Computed values

ordered CoGa₀.₂Al₀.₈ (P4/mmm, No. 123) / r²SCAN (remark: without LO-TO splitting) / highest Γ-point phonon frequency 427 cm^-1
Cu₂VS₄ (P4̄2m, No. 111) / r²SCAN+D3(BJ) / volume 20 Å³ per atom
Sc₄Au₃Sn (R3̄m, No. 166), (101̄0) face, thickness t = 6.9 Å / HSE / vacuum work function 3.5 eV
WSnS2Se2 (Cm), sheet, 2 layers / r²SCAN+rVV10 / computed energy gap 0.0 eV
KScTl₂I₆ (R3, No. 146), neutral interstitial Cu atom, supercell of 30 atoms / r²SCAN / computed largest eigenvalue gap in the neighborhood of the Fermi level 2.193 eV / computed electronic gap between occupied and empty levels 0.000 eV
dilithium metasilicate (Cmc2₁, No. 36) / LDA / computed largest eigenvalue gap in the neighborhood of the Fermi level 5.335 eV / computed electronic gap between occupied and empty levels 5.335 eV
Ti₂Pt₃Zn₂ (R3̄m, No. 166), (0001) face, thickness t = 13.2 Å / r²SCAN / vacuum work function 4.5 eV
Mg3Pd3Ga2 (Cmcm) / HSE / density of electronic states g(E) within roughly 0.4 eV on either side of the Fermi level 0.294 states/eV per atom
barium polonide (Fm3̄m, No. 225), (110) face, thickness t = 5.0 Å / SCAN+rVV10 (remark: doubtful: it includes the strain energy of another functional's geometry) / surface energy 0.5 J/m²
Ru2Si (Pnma) / LDA / density of electronic states g(E) within roughly 0.4 eV on either side of the Fermi level 0.798 states/eV per atom
Pb4Sn4S4TeSe3 (Cm) / N12 (remark: doubtful: the gap is so narrow that the bands may be inverted) / electron band mass 0.13 mₑ
TiV₂MoO₁₀ (P4, No. 75), neutral vanadium vacancy, supercell of 28 atoms / DD-PBE0 (remark: doubtful: differences from other cells or methods may come from unequal k-meshes, smearings or other settings) / highest spin magnetic moment among all atomic sites 0.416 Bohr magnetons
delafossite silver aluminium oxide (R3̄m, No. 166), Cr at the Al position, sublattice concentration 1/16 / EV93 / computed largest eigenvalue gap in the neighborhood of the Fermi level 1.100 eV / computed electronic gap between occupied and empty levels 1.100 eV [observed: undoped AgAlO2 (3-layer polytype, R-3m): band gap = 3.2 eV (powder, diffuse reflectance)]
Ni₂PtF₈ (C2/m, No. 12), (001) face, thickness t = 4.2 Å / LDA+U (remark: not the ground state) / highest spin magnetic moment among all atomic sites 1.768 Bohr magnetons
Rh₃Ga₄ (R3̄m, No. 166), Ir at the Rh position (14-fold site), sublattice concentration 1/12 / r²SCAN+SOC / substitutional energy 0.6 eV
rhombohedral bismuth iron oxide (R3c, No. 161), Se at the Fe position, sublattice concentration 1/8 / N12 (remark: doubtful: the moment doesn't fit the electron count, so bands are partly filled on this k-mesh) / M_tot per cell 4.585 Bohr magnetons / highest spin magnetic moment among all atomic sites 3.562 Bohr magnetons